Mg2LaPt (Cmcm), (010) surface, 10.3 Å film | rev-vdW-DF2 | density of states within about 0.2 eV of the Fermi level: 0.620 states/eV per atom
RbK2Cu3As2 (R-3m) | DD-r²SCANH | calculated widest gap near the Fermi level: 2.170 eV | calculated gap between filled and empty levels: 2.170 eV
TaCoCuAl(110) slab (P4mm, tetragonal), 6.0 Å film | hybrid DFT (HSE06) (remark: doubtful: it includes the strain energy of another functional's geometry) | surface energy: 2.05 J/m2
HgZn5S4Te2 (R3, rhombohedral), neutral Hg antisite on the S site (HgS) (site 1 of 2), 24-atom cell, from the pure elements | hybrid DFT (HSE06) (remark: doubtful: it includes the strain energy of another functional's geometry) | formation energy: 3.36 eV
KHg2AlS4 (I222, orthorhombic), neutral Hg antisite on the Al site (HgAl), 32-atom cell | DFT-PBEsol (remark: doubtful: the moment doesn't fit the electron count, so bands are partly filled on this k-mesh) | net spin moment of the cell: 0.580 μB | largest spin moment on one atom: 0.075 μB
Sc2ZnSnN4 (Pm, monoclinic), neutral Sn monovacancy (VSn), 32-atom cell | r²SCAN+D3(BJ) (remark: doubtful) | calculated widest gap near the Fermi level: 0.762 eV
Nb4GeSe8 (C2/m) | r²SCAN+rVV10 | density of states within about 0.4 eV of the Fermi level: 0.489 states/eV per atom
TiAgAl2 (P4mm, tetragonal) | DFT-PBEsol | density of states within about 0.2 eV of the Fermi level: 0.558 states/eV per atom | mean Fermi velocity: 3.840 10⁵ m/s | shear modulus (Hill average): 33.69 GPa | Young's modulus (Hill average): 91.55 GPa | elastic constant C11: 153.3 GPa | elastic constant C12: 76.52 GPa
Tl2Cu2HfS4(010) slab (C2/m, monoclinic), 7.4 Å film | DFT (r2SCAN) | electron affinity: 3.46 eV
Ga7P6As (Cm), S substituting for P (site 4 of 6), 1 in 12 | WC | calculated widest gap near the Fermi level: 1.262 eV | calculated gap between filled and empty levels: 0.000 eV
tetragonal palladium sulfide, Fe incorporated on the Pd sublattice (FePd) (site 2 of 3), 1 in 16 | hybrid DFT (HSE06) | calculated widest gap near the Fermi level: 0.666 eV | calculated gap between filled and empty levels: 0.666 eV | largest spin moment on one atom: 2.106 μB; vs experiment: PdS (P42/m): band gap = 1.6 eV (approximate, n-type)
Sc3HfZr2Ru3Ir3 (Imm2) | r²SCAN+SOC | density of states within about 0.4 eV of the Fermi level: 0.299 states/eV per atom | energy of mixing from ScZrRuIr and ScHfRuIr in the F-43m structure: 0.694 meV/atom
Ga4AlSb5 (I-4m2), neutral Sb-on-Al antisite, 50-atom cell | hybrid DFT (HSE06) | calculated widest gap near the Fermi level: 0.611 eV | calculated gap between filled and empty levels: 0.187 eV; vs experiment: Al0.2Ga0.8Sb (alloy, F-43m): band gap = 0.94 eV (300 K, cast ingot, p-type 8.6e17 to 2.8e18 cm-3, optical)
SbTe (P-3m1, trigonal), Pt incorporated on the Sb sublattice (PtSb) (site 3 of 3), 1 in 18 | rVV10 (remark: doubtful) | substitution energy: 0.65 eV
plutonium monosilicide (PuSi) (Pnma, orthorhombic) | PBEsol+SOC | net magnetic moment: 2.58 μB/atom; vs experiment: saturation moment per atom = 0.165 μB (saturation magnetisation)
MoPt2, film, in (001) orientation,, about 12 Å thick, with Ni for the outermost Pt | DFT-PBEsol | work function: 5.16 eV
TaW2Mo5 (I4/mmm, tetragonal) | hybrid DFT (HSE06) | density of states within about 0.4 eV of the Fermi level: 0.383 states/eV per atom
In2Ga3As3Sb2 (Cm), (010) surface, 8.5 Å film | hybrid DFT (HSE06) | calculated band gap: 1.50 eV
Ca2AsH (P4/nmm, tetragonal) | r²SCAN+D3(BJ) | hole mass (harmonic mean over directions): 0.583 m_e
Sr2NbO4(100) slab (I4/mmm, tetragonal), 8.0 Å film | HSEsol | work function: 2.05 eV
Fe12B5Si (Immm), neutral Fe vacancy (14-fold site), 36-atom cell | PBEsol+DMFT (remark: doubtful: the cells may differ in a second way, such as a distortion that only some of them made, so their differences needn't come from the stated change) | largest lasting moment of a d shell in the paramagnet: 1.692 μB | largest instantaneous moment of a d shell: 2.319 μB
Ag2SiSeTe2 (Cmc21, orthorhombic) | hybrid DFT (HSE06) | calculated smallest direct gap: 1.494 eV
Pd4Au4Ag(100) slab (I4/mmm, tetragonal), 8.4 Å film | DFT (r2SCAN) | mean distance to the nearest neighbour: 2.770 Å | distance between the film's outermost nuclei: 7.039 Å | shortest distance between two atoms: 2.707 Å
AgCu5(010) slab (Cmmm, orthorhombic), 5.5 Å film | DFT (r2SCAN) | work function: 4.57 eV
Zr2VCo3 (R-3m, rhombohedral) | DFT-PBEsol | lattice constant a: 5.021 Å | lattice constant c: 11.37 Å
SrPtGe(001) slab (P213, cubic), 9.9 Å film | r²SCAN+D3(BJ)+SOC | work function: 3.34 eV
AcOH(10-10) slab (R-3m, rhombohedral), 7.2 Å film | hybrid DFT (HSE06) | electron affinity: 1.61 eV
Zr2TaSiC4 (P3m1, trigonal), P incorporated on the Si sublattice (PSi), 1 in 4 | PET-OMAD-S (machine-learned potential) | substitution energy: 1.14 eV
ZrI2, neutral I vacancy (site 2 of 2) in a sheet, 36-atom cell | sX-LDA (remark: doubtful) | calculated widest gap near the Fermi level: 0.307 eV | calculated gap between filled and empty levels: 0.307 eV
InAl2BN4 (P-42m, tetragonal), neutral Al monovacancy (VAl), 64-atom cell, from the pure elements | MS-PBEl (remark: doubtful: it includes the strain energy of another functional's geometry) | formation energy: 6.58 eV
SrBiO2Br (P21/m), (010) surface, 4.2 Å film | hybrid DFT (HSE06) | surface energy: 0.38 J/m2
Au3AgCu2 (P4/mmm, tetragonal) | DFT (r2SCAN) | volume: 15.5 Å³/atom